Experiment gives HgIBr (alloy, Cmc21) a band gap of 2.7 eV (approximate absorption edge from UV-vis diffuse reflectance). HSE06 predicts that monoclinic HgIBr (space group Cm, No. 8) has a calculated Eg of 3.0 eV.

r²SCAN+rVV10 gives orthorhombic CsAlTi2O6 (space group Immm, No. 71) a volume of 14 Å³/atom.

HSE06 gives monoclinic CsGaS2 (space group C2, No. 5) a calculated smallest direct band-gap energy Eg,dir of 3.55 eV.

PBE predicts that tetragonal BeCdSi2P4 (space group I-42m, No. 121) has a ρ of 3.29 g cm⁻³ and a cohesive energy per atom of 3.68 eV atom⁻¹.

r2SCAN predicts that tetragonal CsCaBi (space group P4/nmm, No. 129) has a volume of 46 Å³/atom.

r²SCAN+rVV10 gives orthorhombic Ba2BiInSe5 (space group Cmc2_1, No. 36) a net magnetization of 0.0 μB/atom.

HSE06 gives rhombohedral CaMnTc2O6 (space group R3, No. 146) a net magnetization of 0.5 μB/atom.

r²SCAN+U predicts that orthorhombic NaLiFeO3 (space group Fdd2, No. 43) (remark: the magnetic order is undecided) has a net magnetization of 0.2 μB/atom.

In experiments on PbSbO2I (alloy, I4/mmm), the band gap is 2.48 eV (UV/Vis diffuse reflectance). HSE06 predicts that PbSbO2I (space group Cmcm) has a calculated smallest direct band-gap energy Eg,dir of 2.78 eV.

r²SCAN+rVV10 predicts that tetragonal BaOs2Ge2 (space group I4/mmm, No. 139) has a ρ of 10.72 g cm⁻³, a ΔE vs. competing phases of 182 meV/atom, a cohesive energy per atom of 5.71 eV atom⁻¹ and a density of states at the Fermi level of 0.52 per eV per atom.

PBEsol gives orthorhombic Na2ZnS2 (space group Ibam, No. 72) a ΔEf of -1.0 eV atom⁻¹.

r²SCAN+rVV10 predicts that half-Heusler ScAuSn has a ρ of 8.97 g cm⁻³, a ΔE vs. competing phases of -158 meV/atom and a cohesive energy per atom of 4.69 eV atom⁻¹.